Computed values

r2SCAN predicts that Y2RuZn3 [R-3m] has an EFG Vzz (Zn) of -5.21 ×10²¹ V/m², a Zn quadrupolar asymmetry parameter ηQ of 0.18, a modulus of the zinc nuclear quadrupole coupling e²Qq/h of 15.4 MHz and a highest Zn NQR frequency of 4.58 MHz.

r2SCAN+rVV10 gives C₁₂H₈Cl₂N₂O₅ [Cc] a dNN(H–O) of 0.99 Å, a dNN(H–N) of 1.01 Å, a dNN(C–H) of 1.08 Å, a dNN(C–O) of 1.23 Å, a C–C nearest-neighbor distance of 1.36 Å and a dNN(C–Cl) of 1.72 Å.

r2SCAN+U gives manganese(III) metaphosphate (MnP₃O₉) [P2₁2₁2₁] an EFG Vzz (Mn) of -5.39 ×10²¹ V/m², a Mn quadrupolar asymmetry parameter ηQ of 0.29, a modulus of the manganese nuclear quadrupole coupling e²Qq/h of 43.0 MHz and a highest Mn NQR frequency of 12.7 MHz.

r2SCAN+U gives Ag₂MnTeO₆ [R3] an effective density of states in the valence band at 300 K of 7.9e+20 per cm³, an energy separation to the next valence band of the same spin of 0.00 eV and an energy offset to the valence-band maximum of the other spin channel of 0.05 eV.

r2SCAN gives K₂Ca₄Si₈O₂₁ [P1̄] a cell volume per atom of 13.7 Å3/atom. In the lab, K2Ca4Si8O21 (P-1) shows a volume of 13.75 Å³/atom (298 K, diffraction).

r2SCAN+rVV10 predicts that K3La2NdTe6 [C2/m] has an E(VB) − E(VB−1) of 0.00 eV.

r2SCAN gives Ca₂MgRhO₆ [P2₁/c] an average net Bader charge per Ca atom of 1.61 e, an average net Bader charge per Mg atom of 1.76 e, an average net Bader charge per Rh atom of 2.00 e and an average net Bader charge per O atom of -1.16 e.

r2SCAN+U+rVV10 gives MnSnOCl2 [Cmcm] an in-plane electron effective mass of 0.56 m₀, an electron density-of-states effective mass of 1.0 m₀, an effective DOS Nc (T = 300 K) of 2.7e+19 per cm³, a CB1–CB2 separation within the CBM spin channel of 0.05 eV, a mh* of 1.8 m₀ and an in-plane mh* of 1.6 m₀.

r2SCAN predicts that NiZn₂Ga [P6₃/mmc] (remark: metallic, and in good metals electrons carry most of the heat) has a B/G of 2.09, a longitudinal speed of sound of 5.07 km/s, a transverse sound velocity of 2.74 km/s, a Debye velocity of 3.06 km/s, a characteristic Debye temperature Θ of 380 K and an amorphous limit of the lattice thermal conductivity of 1.0 W m⁻¹ K⁻¹.

r2SCAN+U gives Sr₄CuZnW₂O₁₂ [P4/m] a Bader volume averaged over Sr sites of 15.8 Å^3, a Bader volume averaged over Cu sites of 8.6 Å^3, a Bader volume averaged over Zn sites of 8.4 Å^3, a Bader volume averaged over W sites of 8.3 Å^3 and a Bader volume averaged over O sites of 12.7 Å^3.

r2SCAN gives Y4RuIr2 [R-3m] a Fermi-level DOS projected onto Y 4d orbitals (per eV per Y atom) of 0.47, a Fermi-level DOS projected onto Ru 4d orbitals (per eV per Ru atom) of 0.39 and a Fermi-level DOS projected onto Ir 5d orbitals (per eV per Ir atom) of 0.13.

r2SCAN+rVV10 shifted to the HSE06 gap predicts that ordered K₀.₂Na₀.₈I [Immm] has an optical absorption edge at 1 μm⁻¹ (direct transitions only) of 4.73 eV, a theoretical absorption onset relative to the band gap of 0.04 eV, an optical absorption edge at 10 μm⁻¹ (direct transitions only) of 5.64 eV, an optical absorption coefficient for vertical transitions at a wavelength of 589 nm of 0.00 per μm and an ideal solar cell efficiency η (thickness L = 0.5 μm, direct absorption) of 0.0 %.

r2SCAN predicts that Ca2Ir4CuGe3 [P-4m2] has an interband ε2 at 0.5 eV of 51, an interband ε2 at 0.75 eV of 52, an interband ε2 at 1 eV of 29, an interband ε2 at 1.25 eV of 28, an interband ε2 at 1.5 eV of 28 and an interband ε2 at 2 eV of 22.

r2SCAN predicts that Sc₈BiSb₅ [I4̄] has an absolute local spin moment on Sc including SOC of 0.49 μB and a spin contribution to the total magnetic moment with SOC of 5.95 μB per formula unit.

r2SCAN gives Pd₅Cu [C2/m] a Fermi-level DOS projected onto Pd 4d orbitals (per eV per Pd atom) of 1.22 and a Fermi-level DOS projected onto Cu 3d orbitals (per eV per Cu atom) of 0.37.

r2SCAN predicts that Ba₂Pd₄AlSn [P3̄m1] has a Re(ε) at 633 nm of -1.8 and an imaginary part of the dielectric constant at a wavelength of 633 nm of 7.1.

r2SCAN predicts that RhAgZn₂ [P4/mmm] has a modulus of the zinc nuclear quadrupole coupling e²Qq/h of 3.04 MHz and a highest Zn NQR frequency of 0.911 MHz.

r2SCAN gives LaFe₄Sn₆ [I4̄2m] a bulk modulus K of 76 GPa.

r2SCAN+U predicts that Sr₃Ca₅Mn₅Ti₃O₂₄ [P1] has a cell volume per atom of 10.9 Å3/atom.

r2SCAN+U+rVV10 shifted to the HSE06 gap gives CrIrI6 [C2] a n(589 nm) at 29° from c of 2.69, a b-axis refractive index at 589 nm of 3.20 and a refractive index n at 11° from [100] (λ = 589 nm) of 3.26.

r2SCAN gives HoAu₂Si₂ [I4/mmm] an E_form of -0.58 eV per atom.

r2SCAN predicts that Rh₆PdPt [C2/m] has an average net Bader charge per Rh atom of 0.06 e, an average net Bader charge per Pd atom of -0.08 e and an average net Bader charge per Pt atom of -0.29 e.

r2SCAN shifted to the HSE06 gap predicts that magnesium orthosilicate (Mg₂SiO₄) [I4̄2d] has an optical absorption edge at 1 μm⁻¹ (direct transitions only) of 6.77 eV, a theoretical absorption onset relative to the band gap of 0.38 eV, an optical absorption edge at 10 μm⁻¹ (direct transitions only) of 7.53 eV, an optical absorption coefficient for vertical transitions at a wavelength of 589 nm of 0.00 per μm and an ideal solar cell efficiency η (thickness L = 0.5 μm, direct absorption) of 0.0 %.

r2SCAN gives Sc₆N₂S [C2/m] a shear modulus of 40.0 GPa, an E of 104 GPa, a Poisson's ratio of 0.30, a crystallographic density Dx of 3.45 g/cc, a K of 85.8 GPa and a universal anisotropy index A^U of 4.0.